Calculated properties

Q: What does rev-vdW-DF2 give for W3CrO12 (space group Cm) (at 15 GPa) (remark: doubtful)?
A: The hole mass (harmonic mean over directions) is 1.546 m_e.

Experimentally, unstrained UAs2 (P4/nmm) has a volume of 21.15 Å³/atom (diffraction).
Q: What does SevenNet-0 (machine-learned potential) give for UAs2 (space group Pnma) (+3.6% biaxial strain in the (100) plane)?
A: The volume is 21.7 Å³/atom.